## tetragonal americium(III) oxychloride (AmOCl) in #129, uniaxial [110] strain of +1.5%
HSE06 results
largest spin moment on one atom: 5.433 μB

## trigonal Sr<sub>3</sub>NiSb<sub>2</sub>O<sub>9</sub> in #164
revTPSS results
largest spin moment on one atom: 1.616 μB

## trigonal Hf<sub>3</sub>CrSe<sub>8</sub> in #164
HSE06 results
largest spin moment on one atom: 3.084 μB

## monoclinic double perovskite Sr<sub>2</sub>CrSbO<sub>6</sub> in #12, ++− spin pattern
mBEEF results
largest spin moment on one atom: 2.850 μB
energy relative to the parallel start: 4.105 meV per Cr atom
measured: Sr2CrSbO6 (P-1): ordered moment 2.368 μB (for Cr, 2 K, neutron powder diffraction)

## rhombohedral FrCrF<sub>6</sub> in #166, in the ferromagnetic phase
HSE06 results
largest spin moment on one atom: 1.130 μB

## rhombohedral Ni<sub>2</sub>CrAl<sub>3</sub>O<sub>8</sub> in #166
HSE06 results
largest spin moment on one atom: 2.910 μB

## trigonal SrRuFeO<sub>6</sub> in #163, under biaxial strain of -1.5% in the (0001) plane
mBEEF results
largest spin moment on one atom: 2.422 μB

## A15 V3Ga in Pm-3n, spins ferromagnetic
r²SCAN results
remark: doubtful
largest spin moment on one atom: 0.431 μB

## trigonal Cd<sub>2</sub>NiO<sub>3</sub> in #164, ↑↑ spin arrangement
MS-PBEl results
largest spin moment on one atom: 1.631 μB

## thortveitite-type dimanganese diphosphate
LDA results
largest spin moment on one atom: 4.581 μB

## tetragonal EuReNO<sub>2</sub> in #140
PBE+U results
largest spin moment on one atom: 6.700 μB

## trigonal BaInVF<sub>6</sub> in #156, ++− spin pattern
WC results
largest spin moment on one atom: 1.795 μB

## tetragonal CsVSb in #129
HSE06 results
largest spin moment on one atom: 1.983 μB

## tetragonal Mg<sub>7</sub>MnO<sub>8</sub> in #123, uniaxial [110] strain of +1%
HSE06 results
largest spin moment on one atom: 4.549 μB
median energy of the optical transitions: 14.46 eV

## orthorhombic FePd<sub>3</sub> in #59, ↑↑ spin arrangement
r²SCAN results
largest spin moment on one atom: 3.497 μB
measured: FePd3 (Cu3Au type, Pm-3m): ordered moment 3.1 μB (for Fe, atomically ordered, neutron diffraction)

## Ba3HfMn2O9 in P-3m1, +4.5% shear strain between [0001] and [11-20]
TASK results
largest spin moment on one atom: 3.079 μB